rVV10 gives ZnSiN2 (P-6m2) a mean atomic volume of 12 Å³ per atom.
DFT (PBE) predicts that orthorhombic SrHgAsBr (Pmm2, no. 25) has a calculated electronic band gap of 0.3 eV.
DFT (PBEsol) gives NaZnHBr2 (Pmmm) (at 15 GPa) a lattice parameter a of 3.272 Å, a unit-cell parameter b of 3.414 Å, a cell length c of 6.899 Å, a ρ_calc of 5.370 g/cc, an average distance from each atom to its closest neighbor of 2.235 Å and a minimum first-shell coordination distance d_min of Na of 2.847 Å.
DFT (PBEsol) gives antiperovskite Ca3PbO (Pm-3m) (-1% uniaxial strain along [110]) a mean atomic volume of 22 Å³ per atom. When unstrained Ca3PbO (Pm-3m) is measured, the volume is 22.77 Å³/atom (diffraction).
AM05+U gives trigonal CuCdGaO3 (P3m1, no. 156) a density of states N(E) averaged over approximately EF ± 0.2 eV of 0.307 states/eV per atom.
rigid-ion Morse (force field) gives tetragonal Ba2TiSnO6 (P4/mmm, no. 123) ((001)-plane biaxial strain: -3%, cell clamped out of plane) a strain energy Es of 30.64 meV atom⁻¹ and a half-trace of the in-plane stress tensor (compression negative) of -13.27 GPa.
PET-MAD-S 1.6 (machine-learned potential) predicts that Zr6NiZn (Pm-3) (+1.6% uniaxial strain along [111], other dimensions held) has a strain energy Es of 2.212 meV atom⁻¹ and a uniaxial stress (tension positive) of 2.163 GPa.
DFT (PBE) predicts that a two-dimensional (2D) nanosheet of ordered Hf0.6Zr0.4S2 (uniaxial ε = +1.5% along the shortest lattice translation) has an E_vac − E_VBM of 6.4 eV.
Tersoff (force field) predicts that zinc-blende Si0.5Ge0.5 (-1% equibiaxial strain in (001)) has a strain energy Es of 2.066 meV atom⁻¹ and a half-trace of the in-plane stress tensor (compression negative) of -1.570 GPa.
PET-OMat-S (machine-learned potential) gives monoclinic GeSiN2O (P2_1, no. 4) (+0.75% equibiaxial strain in (100)) a mean atomic volume of 13 Å³ per atom.
PET-OMat-S (machine-learned potential) gives a two-dimensional (2D) nanosheet of PbO (uniaxial ΔL/L0 = -3% along the in-plane direction orthogonal to a shortest lattice vector) a strain energy Es of 0.988 meV atom⁻¹ and a σ2D (uniaxial, tensile positive) of -0.182 N/m.
DFT (r2SCAN) gives orthorhombic TlCoHfF7 (Cmcm, no. 63) a maximum spin magnetic moment on a single atom of 2.770 μ_B.
DFT (PBE) gives orthorhombic CuGaSSe (Ama2, no. 40) a mean atomic volume of 21 Å³ per atom.
DFT (PBE) predicts that orthorhombic In2GaAsSb2 (Imm2, no. 44) ([010] axis strained uniaxially by +1.5%) has a strain energy Es of 1.394 meV atom⁻¹ and a uniaxial stress (tension positive) of 0.946 GPa.
DFT (PBE) predicts that rhombohedral SrAl2SnO6 (R32, no. 155) has a formation enthalpy of -2.4 eV per atom.
DFT (PBEsol) gives a sheet of CrPS4 (-0.5% biaxial strain in its plane) an E_vac − E_VBM of 5.6 eV.